Simulation summary

We ran PBEsol on cubic sodium selenoantimonate (+2.4% biaxial strain in the (001) plane) and found that its theoretical minimum direct band gap is 0.685 eV.
When Cs2HgInBr6 (space group P4/mmm) (on the lattice of Cs2AuInBr6) is calculated with PBEsol, the mean NN distance is 2.918 Å and the mean distance between the mercury site and the 6 closest atoms is 2.768 Å.
When LuInGa2O6 (space group Cm) is calculated with WC, the CBM effective mass is 0.24 mₑ.
We ran PBE+D3(BJ) on Ti3MoS8 (space group P-6m2) (+2.4% uniaxial strain along [11-20], other dimensions held) and found that its mean NN distance is 2.418 Å, its shortest S–X distance (X in the first shell) is 2.414 Å and its largest S–ligand distance in the first coordination shell is 2.439 Å.
When Ag4Cr2O5 (space group Fddd, No. 70) is calculated with PBE+U, the maximum site-projected spin moment is 2.890 μB.
We ran PBE on SnSiO4 (space group F-43m, No. 216) and found that its isotropic Poisson ratio (VRH) is 0.400, its longitudinal acoustic velocity (polycrystalline average) is 7.228 km s⁻¹, its vt (polycrystal) is 2.947 km s⁻¹ and its elastic Debye temperature θD is 350.3 K.
When copper cobalt tin sulfide (space group Fmm2, No. 42) (+3% uniaxial strain along [001], other dimensions held) is calculated with PBE, the magnetization M is 0.0 μB per atom.
We ran PBE on tetragonal Nb4N3 (+3.6% shear strain between [110] and [001]) and found that its mean NN distance is 2.178 Å, its shortest Nb–X distance (X in the first shell) is 2.163 Å and its largest Nb–ligand distance in the first coordination shell is 2.201 Å.
We ran PBE+U on perovskite strontium cobaltite and found that its magnetization M is 0.7 μB per atom. When SrCoO3 (Pm-3m) is measured, the saturation moment per atom is 0.5 μB (cubic perovskite).
We ran r2SCAN+D3(BJ) on Sc2InN3 (space group P-3m1) (+3% biaxial strain in the (0001) plane) and found that its static dielectric constant κ is 52.
When InAlSe3 (space group R32) is calculated with LDA, the volume is 22 A^3/atom.
We ran LDA on HfZrTaNbS8 (space group P2/m, No. 10) (remark: doubtful) and found that its mean density of states in a window of roughly ±0.4 eV centred on EF is 0.372 states/eV per atom.
When BaAl4 (space group I4/mmm, No. 139) is calculated with AM05, the volume is 23 A^3/atom.
When Tl3SbS3 (space group R3m, No. 160) is calculated with r²SCAN (remark: doubtful: it includes the strain energy of another functional's geometry), the enthalpy of formation is -0.4 eV/atom.
We ran PBE on ilmenite lithium niobate (+2.4% biaxial strain in the (0001) plane) and found that its theoretical E_gap is 3.7 eV. In the lab, unstrained LiNbO3 (R3c) shows a band gap of 4.0 eV (approximate value).
We ran PBEsol on hcp cadmium (at 4.5 GPa) (remark: doubtful: the cell may not be fully relaxed) and found that its volumetric strain is -8.014 %.
We ran PBE+D3(BJ) on MoSTe (space group R3m, No. 160) (+2.4% biaxial strain in the (0001) plane) and found that its lattice strain perpendicular to the (0001) planes is -1.495 %.
When MgCdSTe (space group P3m1) is calculated with PBE+D3(BJ) (remark: without LO-TO splitting), the highest phonon wavenumber at q = 0 (without LO–TO splitting) is 358 1/cm.
When LaYTa2O8 (space group C2) is calculated with RPBE (remark: doubtful: it includes the strain energy of another functional's geometry), the enthalpy of formation is -3.2 eV/atom.
When sodium manganese dioxide (space group P2/c, No. 13) (-1.6% biaxial strain in the (010) plane) is calculated with PBEsol (remark: doubtful), the mh* (harmonic average over directions) is 0.824 mₑ.
When LaB12Sn (space group P4/mmm, No. 123) is calculated with MACE-MPA-0 (machine-learned potential), the volume is 10 A^3/atom.
When AuCoSe2 (space group R3m) is calculated with PBE, the volume is 22 A^3/atom.
When Sn5C3Ge2 (space group P3m1, No. 156) is calculated with optB88-vdW, the enthalpy of formation is 0.6 eV/atom.
We ran LDA on hafnium ditelluride (space group P-3m1, No. 164) (remark: doubtful: it includes the strain energy of another functional's geometry) and found that its enthalpy of formation is -0.8 eV/atom.
When In4PO4I (space group C2/m, No. 12) (+3% uniaxial strain along [100]) is calculated with r²SCAN, the lattice parameter a is 13.33 Å, the b lattice parameter is 3.677 Å, the c-axis length is 8.264 Å, the crystal density is 5.915 g/cc, the mean NN distance is 2.271 Å and the shortest P–X distance (X in the first shell) is 2.668 Å.
We ran PET-OMat-S+D3(BJ) (machine-learned potential) on In3GaSe3S (space group P3m1) (+2.4% biaxial strain in the (0001) plane) and found that its volume is 28 A^3/atom.
When LaYTaNbO8 (space group P2, No. 3) is calculated with PBEsol, the enthalpy of formation is -3.3 eV/atom.
When ScGaN2 (space group P4/mmm) is calculated with PET-OMat-S (machine-learned potential), the volume is 11 A^3/atom.
We ran MACE-MPA-0 (machine-learned potential) on LaAlTa2O8 (space group C2, No. 5) (+2% biaxial strain in the (100) plane) and found that its total energy per atom referenced to zero strain is 7.098 meV/atom and its avg. in-plane stress (+ = tension) is 4.118 GPa.
We ran PBEsol on GaAlS3 (space group Cm) and found that its CBM effective mass is 0.56 mₑ.
When löllingite (iron diarsenide) is calculated with PBEsol, the Voigt–Reuss–Hill shear modulus is 123.1 GPa, the Young's modulus E in the Hill approximation is 293.8 GPa, the isotropic Poisson ratio (VRH) is 0.193, the longitudinal acoustic velocity (polycrystalline average) is 6.466 km s⁻¹ and the vt (polycrystal) is 3.987 km s⁻¹.
When WReS2Se2 (space group Pm) (+4.5% biaxial strain in the (001) plane) is calculated with PBE+D3(BJ) (remark: doubtful: the average over energy may be far from the value at the Fermi level itself, and can even change the other way), the mean density of states in a window of roughly ±0.4 eV centred on EF is 0.426 states/eV per atom.